DFT results

Formula, Symmetry, measured, Functional, Volume [Å³/atom]
Pd3AuTl2Se, "R-3m, No. 166", -, r²SCAN+rVV10, 19.7
BaPtBi, "P63/mmc, No. 194", -, r2SCAN meta-GGA, 31.5
CsSrAsO4, "P21/m, No. 11", -, r2SCAN meta-GGA, 19.9
BaAu4, "Cmcm, No. 63", -, r2SCAN meta-GGA, 24.4
hexagonal GeSb2Te4, R-3m, -, r²SCAN+D4, 31.4
Hg2SnCl6, R-3, -, r²SCAN+rVV10, 26.6
Rb6Cd8O11, "C2/c, No. 15", -, r2SCAN meta-GGA, 19.0
Pd2HgP2S2, "P21/c, No. 14", -, r²SCAN+rVV10, 20.8
defect chalcopyrite HgAl2S4, -, volume = 22.07 Å³/atom (diffraction), r2SCAN meta-GGA, 22.8
RbYO2, P63/mmc, -, HSE06 hybrid DFT, 17.0
NaLiIn5, "P4/mmm, No. 123", -, r2SCAN meta-GGA, 24.3
NaLi2Br3, "Cc, No. 9", -, r2SCAN meta-GGA, 27.2
Ni2GaAl2Ge, "P-4m2, No. 115", -, r2SCAN meta-GGA, 14.7
BaGa3Ge, "I4mm, No. 107", -, r2SCAN meta-GGA, 22.7
Ba3N2O2(OH)4, "P-1, No. 2", -, HSE06+D3, 13.3
Li4BaAl, "R-3m, No. 166", -, r2SCAN meta-GGA, 26.6